First-principles data

La1 Lu1 O3 (P3m1), under biaxial strain of +0.8% in the (0001) plane; DFT (PBE); computed band gap: 4.09 eV [measured: La1 Lu1 O3 (Pnma): optical gap 5.6 eV (at an unstated temperature, on a single crystal)]
rhodochrosite (MnCO₃); LAK; computed band gap: 3.47 eV
SnSi7C8 (P3m1), +3% uniaxial strain along [11-20]; PW91; computed band gap: 0.43 eV
Mo1 S2, ultrathin sheet, biaxially strained in plane by +1.5%; LAK; computed band gap: 1.66 eV
TiGe2 (Immm); optB88-vdW; computed band gap: 0.00 eV [measured: TiGe2 (Fddd): band gap 0 eV (metallic, no gap)]
S6 Se2 Sn3 V1 (P2/m), under biaxial strain of -0.8% in the (001) plane; DFT-LDA; computed band gap: 0.00 eV
defect chalcopyrite HgGa₂Se₄; PBE+D3(BJ); computed band gap: 1.07 eV [measured: band gap 1.95 eV (300 K, unpolarized, optical absorption)]
Ge2Sc2Te5 (P-3m1), P-3m1 order with 0% unlike pairs; DFT-LDA; computed band gap: 0.00 eV